| Formula | Symmetry | System | Theory | Remark | Result | expt. |
|---|---|---|---|---|---|---|
| C12H8AgN5O3 | C2 | at 6 GPa | rVV10 | - | volume 9 Å³/atom | C12H8AgN5O3 (C2) at ambient pressure: volume = 11.46 Å³/atom (293 K, diffraction) |
| RhCu5 | C2/m | - | PET-OMat-S (machine-learned potential) | - | lowest optical phonon at the zone centre (negative if imaginary) 124.8 cm⁻¹ | - |
| V5S8 | C2/m | +1.5% biaxial strain in the (100) plane, other dimensions held | MACE-MPA-0 (machine-learned potential) | - | energy relative to the unstrained cell 3.454 meV/atom; mean in-plane stress, positive in tension 2.152 GPa | - |
| RhGe2 | Fm-3m | - | r²SCAN | - | volume 17 Å³/atom | - |
| Cr4Sn | I4/m | - | PBEsol | - | elastic constant C33 381.4 GPa; elastic constant C44 118.1 GPa; Poisson's ratio (Hill average) 0.292; longitudinal speed of sound in a polycrystal 6.609 km/s; transverse speed of sound in a polycrystal 3.582 km/s; elastic Debye temperature 508.9 K | - |
| Mg2PbHg4S7 | R3m | - | PET-OMat-S (machine-learned potential) | - | formation energy -0.5 eV/atom | - |
| HfTa2VO8 | C222 | - | r²SCAN | - | density of states within about 0.4 eV of the Fermi level 0.307 states/eV per atom; spin polarisation near the Fermi level 83.97 %; largest spin moment on one atom 2.407 μB | - |
| AlSCl | R3m | +1.6% uniaxial strain along [11-20] | r2SCAN+rVV10 | - | calculated band gap 3.9 eV | - |
| C6Cl8O4 | P-1 | at 3 GPa | r2SCAN+D3(BJ) | doubtful | hole mass (harmonic mean over directions) 3.474 m_e | - |
| W3NbS6Te2 | Imm2 | on the lattice of W3VS6Te2 | rev-vdW-DF2 | - | density of states within about 0.4 eV of the Fermi level 0.309 states/eV per atom | - |
| YB6 | Pm-3m | +2% biaxial strain in the (110) plane, other dimensions held | MVS | - | calculated band gap 0.0 eV | - |
| AuAlSiSe4 | I-4 | - | SCAN | - | formation energy -0.5 eV/atom | - |